First-principles data

## Ge₃H, 2D sheet, F substituted for the outermost H atoms
PBEsol results
calculated smallest direct gap: 0.231 eV

## GaAlB2N4 (space group P3m1)
LDA results
V/N: 8 Å^3/atom

## In₂TeSe (space group #160), 2D sheet, N = 3 layers
PBEsol+D3 results
remark: doubtful
CBM depth below vacuum: 4.5 eV

## LiH (space group #225), (110) slab, slab thickness = 8.5 Å
LDA results
CBM depth below vacuum: 1.6 eV

## SnSSe (space group #156), 2D sheet, N = 2 layers
LDA results
remark: doubtful
CBM depth below vacuum: 5.7 eV

## GeSiO4 (space group P21), neutral O interstitial, 24-atom cell, from the pure elements
PBEsol+D3(BJ) results
remark: doubtful: it includes the strain energy of another functional's geometry
formation energy E_f: 1.3 eV

## Pr (space group Fm-3m)
PBEsol results
net spin moment: 1.8 μB/atom

## Ga₂TeSe (space group #164), 2D sheet, N = 2 layers
PBE+D4 results
cleaving energy: 0.3 J/m²

## Nb3Sb (space group Pm-3n)
PBEsol results
DOS within ~0.4 eV of E_F: 0.608 states/eV per atom

## Cd3SeTe2 (space group P3m1), Bi substituting for Te (site 3 of 4), 1 in 12
PBE results
remark: doubtful: the moment doesn't fit the electron count, so bands are partly filled on this k-mesh
total spin magnetic moment of the cell: 0.543 Bohr magnetons
largest local magnetic moment (spin contribution): 0.094 Bohr magnetons

## Sr, (101̄0) slab, approximately 11 Å thick
r2SCAN results
remark: doubtful: the average over energy may be far from the value at the Fermi level itself, and can even change the other way
DOS within ~0.2 eV of E_F: 1.423 states/eV per atom

## SnSi₅ (space group #157), neutral hydrogen interstitial (Hᵢ), in the silicon-rich limit, using a cell of 36 atoms
PBE results
formation energy E_f: 1.1 eV

## In (space group #229), (111) slab, slab thickness = 8.8 Å
LDA results
remark: doubtful: it includes the strain energy of another functional's geometry
E_surf: 0.5 J/m²
experiment: In (I4/mmm): mean surface energy = 0.63 J/m² (generally measured just below melting point)

## In₂SeS (space group #160), 2D sheet, N = 4 layers
HSE06@PBE results
calculated smallest direct gap: 1.386 eV

## TaWN2 (space group Pmm2), neutral Ta vacancy, 32-atom cell
r2SCAN results
mean outward relaxation of the nearest neighbours around the defect: 0.072 angstrom
maximum change in position of a host atom: 0.105 angstrom

## VPtS₄ (space group #164), substitutional antimony impurity at the platinum site (Sb_Pt), site fraction 1/4
PBEsol results
DOS within ~0.4 eV of E_F: 0.554 states/eV per atom
spin polarization P close to the Fermi level: 56.51 %
total spin magnetic moment of the cell: 4.913 Bohr magnetons
largest local magnetic moment (spin contribution): 1.203 Bohr magnetons

## Mg₂PCl (space group #187), (112̄0) slab, slab thickness = 6.7 Å
PBE0@PBE results
calculated energy band gap: 3.1 eV

## TiGe₂O₆ (space group #21)
rSCAN results
remark: doubtful
reciprocal of the direction-averaged inverse hole effective mass: 3.329 m₀

## Zn₃SeTe₂ (space group #44), (100) slab, slab thickness = 8.4 Å
PBEsol results
calculated energy band gap: 1.8 eV

## WTe₂ (space group #31), 2D sheet, 1-layer-thick film
PBE results
WF: 4.4 eV
experiment: WTe2 (Pmn21): work function = 4.9 eV ((001) face, laser ARPES)

## Co (space group #225), (001) slab, slab thickness = 15.6 Å
PBEsol results
average nearest-neighbor distance: 2.430 angstrom
film thickness (nucleus to nucleus): 13.78 angstrom
minimum nearest-neighbour distance: 2.405 angstrom

## SiGe (space group Imm2), (100) surface, 3.9 Å film, hydrogen-capped
HSE06@PBE results
calculated energy band gap: 2.9 eV
experiment: Si0.5Ge0.5 (alloy, amorphous): optical gap = 1.43 eV (film, hydrogenated a-Si,Ge:H, about 50 at.% Ge, magnetron sputtered, Tauc plot)

## Cr₄GaAlC₂ (space group #187)
r2SCAN results
DOS within ~0.4 eV of E_F: 0.805 states/eV per atom

## MgAg₂ (space group #63)
PBE results
DOS within ~0.2 eV of E_F: 0.311 states/eV per atom